{"formula": "monoclinic YNbO4 (yttrium niobate)", "sg": "P21, monoclinic", "xc": "MACE-MPA-0+D3(BJ) (machine-learned potential)", "volume [Å3/atom]": 12, "experiment": "YNbO4 (C2/c): volume 12.22 Å³/atom (diffraction)"}
{"formula": "tetragonal Bi1 Na1 O1 S1", "sg": "I41md, tetragonal", "xc": "r²SCAN", "volume [Å3/atom]": 19}
{"formula": "monoclinic C3 Li2 N3 Na1 O3", "sg": "Cm, monoclinic", "xc": "MACE-MPA-0+D3(BJ) (machine-learned potential)", "volume [Å3/atom]": 12}
{"formula": "monoclinic Hf2 S6 Zr1", "sg": "C2/m, monoclinic", "xc": "SevenNet-l3i5+D3(BJ) (machine-learned potential)", "volume [Å3/atom]": 22}